At the r2SCAN+rVV10 level, SmBiO2Br2 (space group P4mm) shows a cell volume per atom of 20.4 Å3/atom.

At the r2SCAN level, PbSn₇ (space group P4̄3m) shows a net spin moment of 0.00 μB/atom.

According to r2SCAN+rVV10, Ti2Zn3Al3 (space group Pmmm) has a ρ_calc of 5.23 g/cm3, an E_hull (compound itself excluded from the hull) of -6 meV atom⁻¹, an atomization energy per atom of 3.66 eV/atom and a Fermi-level density of states of 0.35 per eV per atom.

At the r2SCAN+U level, Lu₂V₂O₇ (space group P1̄) shows a largest local moment of 1.24 μ_B, a magnetization of 0.15 T and a FM stabilisation energy against the most favourable competing order of 1 meV per magnetic atom. Measurements on Lu2V2O7 (Fd-3m) find an ordered moment of 0.95 μB (powder, for V, 5 K, SQUID saturation moment per V). Measurements on Lu2V2O7 (pyrochlore, Fd-3m) find a saturation moment per atom of 0.169 μB (4.2 K).

At the r2SCAN level, a CaGd₂BeO₅(011) slab (space group Pna2₁) shows a surface formation energy of 1.42 J m⁻².

At the derived from a search for surface states (r2SCAN) level, HgBeTe₂ (space group I4̄2d) (remark: may differ on a face or cut of like energy) shows a fraction of the bulk semilocal band gap retained at the surface of 100 %.

According to r2SCAN, Be₃₅AuO₃₆ (space group P3m1) has a cell volume per atom of 7.1 Å3/atom.

According to r2SCAN+rVV10, a TiMoRe₂(110) slab (space group Fm3̄m) has a surface formation energy of 3.63 J m⁻².

According to r2SCAN, a La₂Pd₄GaGe₃(103) slab (space group P4mm) has a surface formation energy of 1.02 J m⁻².

At the r2SCAN level, Bi₂Pt₂O₇ (bismuth platinate) (space group Fd3̄m) shows a ρ_calc of 10.79 g/cm3, an E_hull (compound itself excluded from the hull) of 11 meV atom⁻¹ and an atomization energy per atom of 4.23 eV/atom.

At the r2SCAN level, HfWSi (space group Pnma) shows a B0 of 211 GPa.

At the r2SCAN level, Zr₂MnFe₃ (space group P6₃/mmc) shows an E_f of -0.17 eV/atom.

According to HSE06, Pb₇In₁₆HfO₄₀ (space group Fmm2) has a theoretical energy band gap of 1.81 eV.

According to r2SCAN, a Ni₃SiB(201̄) slab (space group C2/m) (no spin) has a surface formation energy of 1.92 J m⁻².

According to HSE06, AgCuZnSnTe4 (space group I-4) has a theoretical energy band gap of 0.41 eV.

According to r2SCAN, ZnSb2F8 (space group C2/m) has a ρ_calc of 4.77 g/cm3, an E_hull (compound itself excluded from the hull) of 27 meV atom⁻¹ and an atomization energy per atom of 3.72 eV/atom.